Computed values

## tetragonal Mn₆FeZnN₂ in P4/mmm
PBEsol+DMFT at 600 K with a fixed double counting results
magnetic ions' share of the states at the poorer edge of the gap by DMFT, taken as 0 if there is no gap or a wide band sets it: 0.00 %
mean lasting moment of the Mn atoms by DMFT: 3.13 μB

## tetragonal Na₂BaTa₂O₇ in I4/mmm
DFT-r2SCAN results
density: 6.66 g/cm³
energy above competing phases: 27 meV/atom
cohesive energy: 6.27 eV/atom

## orthorhombic MgVO₃ in Cmcm, (010)-oriented surface
DFT-r2SCAN results
surface energy: 0.88 J/m²

## B2 MnNi
DFT-r2SCAN results
volume: 12.4 Å³ per atom
measured: volume = 13.23 Å³/atom (diffraction)

## monoclinic BaB₂S₄ in Cc
DFT-HSE06 results
calculated least direct gap: 3.78 eV
calculated band gap with spin-orbit coupling: 3.68 eV

## β-Ti₃Au, (210)-oriented surface
DFT-r2SCAN results
surface energy: 2.12 J/m²

## orthorhombic Fe₂GaAl in Pmmm
PBEsol+DMFT at 600 K with a fixed double counting, paramagnetic results
paramagnet's gap by DMFT: 0.0 eV
mass enhancement by DMFT: 4.08
electronic heat capacity coefficient γ by DMFT, per formula unit: 76.8 mJ/(mol K²)
largest instantaneous local moment along one axis by DMFT: 2.15 μB
paramagnet's largest lasting local moment along one axis by DMFT: 1.54 μB

## Ruddlesden-Popper Sr₂NdMn₂O₇
DFT-r2SCAN results
bulk modulus: 159 GPa

## CaRuO4 in P-1, (-111) surface
DFT-r2SCAN results
surface energy: 0.57 J/m²

## chalcopyrite CdSiAs₂
HSE06+D3 results
net magnetic moment: 0.00 μB per atom

## tetragonal Cu₂CdBr₄ in I4̄2m
r2SCAN+rVV10 results
shear modulus: 8 GPa
Young's modulus: 22 GPa

## monoclinic CdS₂O₃·2H₂O in P2₁/c, (001)-oriented surface
r2SCAN+rVV10 results
surface energy: 0.28 J/m²

## rhombohedral ScHf₃N₄ in R3̄m
DFT-r2SCAN results
volume: 11.5 Å³ per atom

## monoclinic CuAlTeSe in Cc, (110)-oriented surface
r2SCAN+rVV10 results
surface energy: 0.57 J/m²

## monoclinic Cu₂CoO₄ in C2/m
DFT-r2SCAN results
largest atomic moment: 0.77 μB
magnetisation: 0.52 T
size of the spin polarisation at Fermi level: 100 %
lead of parallel spins over the best other order: 14 meV per magnetic atom

## orthorhombic CaRu₂B₂ in Fddd, no spin
DFT-r2SCAN results
volume: 14.5 Å³ per atom

## trigonal Ti₆O₂N in P3̄1m
DFT-r2SCAN results
shear modulus: 102 GPa
Young's modulus: 263 GPa

## tetragonal Rb₂HgSnSe₄ in I4̄2m
DFT-r2SCAN results
density: 5.36 g/cm³
energy above competing phases: -9 meV/atom
cohesive energy: 2.79 eV/atom

## Sr2Sn in Fm-3m, light: 638, lifetime: 1, gap: HSE06, bands: semilocal
AMSET (on r2SCAN's bands) results
mobility of electrons in the cell: 36.7 cm²/(V s)
mobility of holes in the cell: 10.7 cm²/(V s)

## rhombohedral Ni₃(O₂)₄ in R3̄, (011̄2)-oriented surface
DFT-r2SCAN results
surface energy: 0.72 J/m²

## trigonal MnFe₄Ga in P3̄m1, (0001)-oriented surface
DFT-r2SCAN results
work function: 4.56 eV

## monoclinic CaAl₂O₄ in P2₁/m
DD-RSH-CAM results
calculated excess of the least direct gap over the band gap by DD-RSH-CAM: 0.00 eV

## orthorhombic LiH₂PO₄ in Pna2₁
the RPA on the volume (on r2SCAN's orbitals) results
volume by the RPA: 10.19 Å³ per atom
measured: volume = 10.29 Å³/atom (diffraction)

## rhombohedral MnAl₅ in R3̄c, (112̄6)-oriented surface
DFT-r2SCAN results
work function: 4.18 eV

## tetragonal Zr₅CrSb₂ in I4/mcm
DFT-r2SCAN results
density: 7.21 g/cm³
energy above competing phases: 33 meV/atom
cohesive energy: 5.16 eV/atom
states at Fermi level: 0.75 per eV per atom

## monoclinic OsPS in P2₁/c, (100)-oriented surface
r2SCAN+rVV10 results
work function: 5.03 eV

## cubic VCr₃ in Fm3̄m
DFT-r2SCAN results
density: 6.70 g/cm³
energy above competing phases: 37 meV/atom
cohesive energy: 3.75 eV/atom
states at Fermi level: 0.61 per eV per atom

## tetragonal SmRh₂Ge₂ in I4/mmm
DFT-r2SCAN results
density: 9.38 g/cm³
energy above competing phases: -69 meV/atom
states at Fermi level: 0.52 per eV per atom

## orthorhombic Er₄CuS₃ in Cmmm, (010)-oriented surface
DFT-r2SCAN results
surface energy: 0.84 J/m²

## tetragonal Cu₃SiO₄ in I4̄2m
DFT-HSE06 results
calculated band gap: 0.63 eV

## orthorhombic Gd₃SbO₇ in Cmcm
DFT-r2SCAN results
volume: 13.7 Å³ per atom

## orthorhombic TiPdGe in Pnma
DFT-r2SCAN results
formation energy: -0.73 eV per atom